[revTPSS] trigonal Nb2WCN2 [P3m1, #156], -0.8% uniaxial strain parallel to [0001]: density of states within about 0.2 eV of the Fermi level = 0.190 states/eV per atom
[r²SCAN] triclinic V2Pb2O6F [P1, #1]: net magnetic moment = 0.0 μB per atom
[GGA-PBEsol] trigonal In2GaAs2Sb [P3m1, #156]: formation energy = -0.1 eV per atom
[WC] NbBSi2 [R3m]: density of states within about 0.2 eV of the Fermi level = 0.410 states/eV per atom, mean Fermi velocity = 5.359 10⁵ m/s
[GGA-PBE] monoclinic cesium dihydrogen arsenate [P2_1, #4] (remark: doubtful): hole mass (harmonic mean over directions) = 7.039 m_e
[GGA-PBEsol] tetragonal strontium ruthenium tantalum oxide (Sr2RuTaO6) [P4/mmm, #123], +2.25% strain along the [110] axis, no transverse cell relaxation: theoretical band gap = 0.0 eV
[EAM (force field)] Au [Cmcm] (remark: doubtful): elastic Debye temperature = 162.5 K [lab value: Au (3-layer polytype, Fm-3m): Debye temperature = 170 K (calorimetric, Debye curve fitted where Cm = half of 3R)]
[LDA] rhombohedral gallium(II) sulfide [R-3m, #166], (0001) in-plane biaxial strain of +2.4%, no out-of-plane cell relaxation: mean electron effective mass = 0.17 electron masses
[r2SCAN+D3(BJ)] monoclinic Cd2Zr2P3Cl3 [C2/m, #12]: mean electron effective mass = 0.87 electron masses
[GGA-PBE] rock-salt cesium chloride: volume = 45 Å³ per atom [lab value: volume = 43.24 Å³/atom (diffraction)]
[PW91] orthorhombic Cd4PTe2Br [Pmm2, #25]: lowest optical phonon at the zone centre (negative if imaginary) = 23.17 cm⁻¹
[r²SCAN] infinite-layer SrFeO2 [P4/mmm, #123]: density of states within about 0.2 eV of the Fermi level = 0.278 states/eV per atom, mean Fermi velocity = 3.491 10⁵ m/s, spin polarisation near the Fermi level = -61.04 %, largest spin moment on one atom = 3.363 μB [lab value: ordered moment = 3.6 μB (for Fe, 10 K, neutron powder diffraction)]
[PET-OMat-S (machine-learned potential)] rhombohedral lithium bismuth chloride (LiBiCl6) [R-3, #148], -1% uniaxial strain parallel to [0001] (remark: without LO-TO splitting): highest zone-center phonon frequency = 257 cm⁻¹
[r²SCAN] D03 triiron aluminide, under 10 GPa pressure (remark: doubtful): volume = 11 Å³ per atom
[GGA-PBEsol] orthorhombic In5Sb4Bi [Imm2, #44], (001) in-plane biaxial strain of +1.5%, no out-of-plane cell relaxation: mean distance to the nearest neighbour = 2.860 Å, shortest distance from In to its first shell of neighbours = 2.852 Å, longest distance from In to its first shell of neighbours = 2.927 Å
[r2SCAN+SOC] trigonal ordered Sn0.5Si1.5GeC [P3m1, #156] (remark: doubtful: it includes the strain energy of another functional's geometry): formation energy = 0.2 eV per atom